Simulation summary

| Crystal | Symmetry | System | Method | Remark | Result | expt. |
|---|---|---|---|---|---|---|
| tetragonal cadmium orthosilicate (Cd₂SiO₄) | I4/mmm | - | HSE06 hybrid DFT | - | computed minimum direct band gap 3.404 eV | - |
| orthorhombic MoTaAsP | Imm2 | - | LAK | doubtful: it includes the strain energy of another functional's geometry | enthalpy of formation -0.56 eV atom⁻¹ | - |
| tetragonal BiTi₂ | I4/mmm | at 2 GPa | DFT (PBEsol) | - | average DOS within approximately ±0.2 eV of the Fermi level 1.238 states/eV per atom | - |
| hexagonal BiNaCs₂ | P6₃/mmc | - | BEEF-vdW | doubtful: the result may have an error that comes from the set-up or the analysis; without LO-TO splitting | highest optical phonon frequency at Γ 169 cm^-1 | - |
| In2NSb | P3m1 | - | r2SCAN meta-GGA | - | atomic volume 22.5 Å³ per atom | - |
| Au3AgIn3Bi2 | C2221 | - | DFT-LDA | doubtful: it includes the strain energy of another functional's geometry | enthalpy of formation -0.07 eV atom⁻¹ | - |
| hexagonal PdTiSi | P6₃mc | - | TPSS | - | computed band gap E_g 0.00 eV | - |
| cubic AuV | Pm-3m | - | r2SCAN meta-GGA | doubtful | average DOS within approximately ±0.2 eV of the Fermi level 0.873 states/eV per atom | - |
| rhombohedral HfSiC₂ | R3m | - | r2SCAN meta-GGA | doubtful | hole effective mass (harmonic mean over directions) 2.746 m_e | - |
| In2Ga2SSe5 | P-3m1 | - | PBEsol+D3 | doubtful: the average over energy may be far from the value at the Fermi level itself, and can even change the other way | average DOS within approximately ±0.2 eV of the Fermi level 0.375 states/eV per atom | - |
| tetragonal CuW₆Ta | P4/mmm | - | DFT (PBEsol) | - | average DOS within approximately ±0.2 eV of the Fermi level 0.606 states/eV per atom; modulus of rigidity (Hill average) 101.5 GPa; VRH Young's modulus 272.0 GPa; elastic modulus C11 438.3 GPa; elastic modulus C12 169.8 GPa; elastic modulus C13 238.5 GPa | - |
| cubic BiFeO₃ | - | - | r2SCAN meta-GGA | not the ground state | volumetric mass density 8.794 g cm⁻³; average nearest-neighbor distance ⟨d_NN⟩ 2.109 Å; a-axis lattice constant 3.895 Å; ⟨d⟩ from the Fe site to its 6 NNs 1.947 Å | BiFeO3 (rhombohedral R3c): density 8.33 g/cm³ (powder, X-ray density, XRD Rietveld) |
| Ba3Cd2P4 | C2/m | - | HSE06 hybrid DFT | - | enthalpy of formation -0.76 eV atom⁻¹ | - |
| alpha-tungsten hexachloride | - | - | MACE-MPA-0+D3(BJ) (machine-learned potential) | - | atomic volume 26.7 Å³ per atom | volume 25.50 Å³/atom (diffraction) |
| monoclinic Sn₄Ag₂Au | C2/m | -3% biaxial strain in the (001) plane | r2SCAN meta-GGA | - | a-axis lattice constant 12.82 Å; unit-cell edge length b 4.297 Å; cell parameter along the c axis 6.093 Å; volumetric mass density 9.190 g cm⁻³; average nearest-neighbor distance ⟨d_NN⟩ 2.804 Å; shortest Au–neighbor distance in the first coordination shell 2.757 Å | - |
| orthorhombic Ga₄BPAs₄ | Imm2 | +2% biaxial strain in the (100) plane | BLYP | - | atomic volume 23.3 Å³ per atom | - |